| crystal | symmetry | system | measured | method | remark | calculated VBM–CBM gap [eV] |
|---|---|---|---|---|---|---|
| MoNiO4 | Cmcm, No. 63 | - | MoNiO4 (C2/m): band gap = 2.2 eV | HISS | - | 5.19 |
| Zr3N | R-3c | (11-20) surface, 14.0 Å film | - | HSEsol | - | 0.00 |
| Nb3S | Pm-3n, No. 223 | - | - | DFT-HSE06 | - | 0.00 |
| Ge8Se2TeS5 | Cm | - | - | DFT-HSE06 | doubtful | 0.65 |
| monoclinic ZrO2 (110) surface | - | thickness t = 3.6 Å | bulk ZrO2 (P21/c): band gap = 5.5 eV | DFT-HSE06 | - | 5.41 |
| AgW6 | R-3, No. 148 | - | - | HISS | - | 0.00 |
| In2Cu2Sb (100) surface | C2/m, No. 12 | thickness t = 17.2 Å | - | DFT-r2SCAN | - | 0.00 |
| Ga2InAlP3Sb | Pm, No. 6 | - | - | r2SCAN-L | doubtful: the gap is so narrow that the bands may be crossed or inverted | 0.04 |